DFT results

- Ta3V3In2 (space group I4mm): SOGGA volume 16.6 Å^3/atom
- CaCl2 (space group Pnma): PBEsol volume 29.0 Å^3/atom; vs experiment: CaCl2 (Pnnm): volume = 28.09 Å³/atom (diffraction)
- SrTiO3 (space group R-3c): PBEsol volume 11.8 Å^3/atom; vs experiment: SrTiO3 (Pm-3m): volume = 11.85 Å³/atom (diffraction)
- calcium orthovanadate (space group C2/m): HSE06 volume 13.1 Å^3/atom
- GaB5N3Sb3 (space group Cm): r²SCAN volume 15.7 Å^3/atom
- chalcopyrite-type CuPN2: PET-OMAD-S (machine-learned potential) volume 9.4 Å^3/atom
- CaIrO3-type iron(III) oxide, (001) plane strained biaxially by -0.8%: MACE-MPA-0 (machine-learned potential) volume 10.0 Å^3/atom; vs experiment: unstrained Fe2O3 (R-3c): volume = 10.06 Å³/atom (diffraction)
- RbKTe5 (space group Cm): N12 volume 38.7 Å^3/atom
- Fe5Co6In (space group Immm), (001) plane strained biaxially by +0.8%: MACE-MPA-0 (machine-learned potential) volume 12.4 Å^3/atom
- LaFe2Pb (space group P6_3/mmc): PBEsol volume 21.4 Å^3/atom
- HfSiO4 (space group I41/amd), +0.5% uniaxial strain along [001]: PBEsol volume 10.9 Å^3/atom; vs experiment: unstrained HfSiO4 (I41/amd): volume = 10.73 Å³/atom (diffraction)
- GeSb6S10 (space group R-3m): r2SCAN+rVV10 volume 23.7 Å^3/atom
- TiRhCuSn (space group F-43m): HISS volume 15.1 Å^3/atom
- Sc4TeSe5 (space group C2), +3.6% uniaxial strain along [100]: HSE06 volume 25.6 Å^3/atom
- Pd5Ni4 (space group Immm), spins antiparallel between neighbouring (100) planes: PBEsol volume 12.8 Å^3/atom
- MgBeZn2Se4 (space group Fmm2): HSE06 volume 22.1 Å^3/atom
- Ti2CuAl3 (space group P6_3/mmc): HSE06 (remark: doubtful) volume 15.2 Å^3/atom
- Ag3NbSe3Te (space group R3m): r²SCAN volume 30.4 Å^3/atom
- Zn3InAlSe6 (space group R3), (0001) plane strained biaxially by +3%: PBEsol volume 25.3 Å^3/atom
- HfZrMo4O16 (space group Pm), -0.8% biaxial strain in the (001) plane: PBEsol volume 17.7 Å^3/atom
- Na2Cu2CrTe4 (space group C2/m): r²SCAN volume 24.6 Å^3/atom
- Ti3Co2Al3 (space group P-62m): HSE06 volume 14.3 Å^3/atom
- Sr3In2O5Te (space group P4/mmm): AM05 volume 18.1 Å^3/atom
- EuCuSCl (space group P4/nmm): SevenNet-l3i5 (machine-learned potential) volume 20.5 Å^3/atom
- V9MoW (space group Cm), at 1.5 GPa: r²SCAN volume 13.6 Å^3/atom
- Ca6SnSiO2 (space group P4/mmm): r²SCAN volume 21.7 Å^3/atom
- Pb2Lu2O5 (space group P4/mmm): MACE-MPA-0 (machine-learned potential) volume 16.4 Å^3/atom
- CdZn3S2Se2 (space group Cmm2): r²SCAN volume 22.4 Å^3/atom
- YSi3 (space group I4/mmm): MACE-MPA-0 (machine-learned potential) volume 17.7 Å^3/atom
- ScBiO4 (space group Cmmm): PET-MAD-S 1.6 (machine-learned potential) volume 12.9 Å^3/atom
- Si3NbO8 (space group Cmmm): MACE-MPA-0 (machine-learned potential) volume 9.2 Å^3/atom
- Bi2AsSe2 (space group C2/m), at 8 GPa: PET-OMAD-S+D3(BJ) (machine-learned potential) volume 22.4 Å^3/atom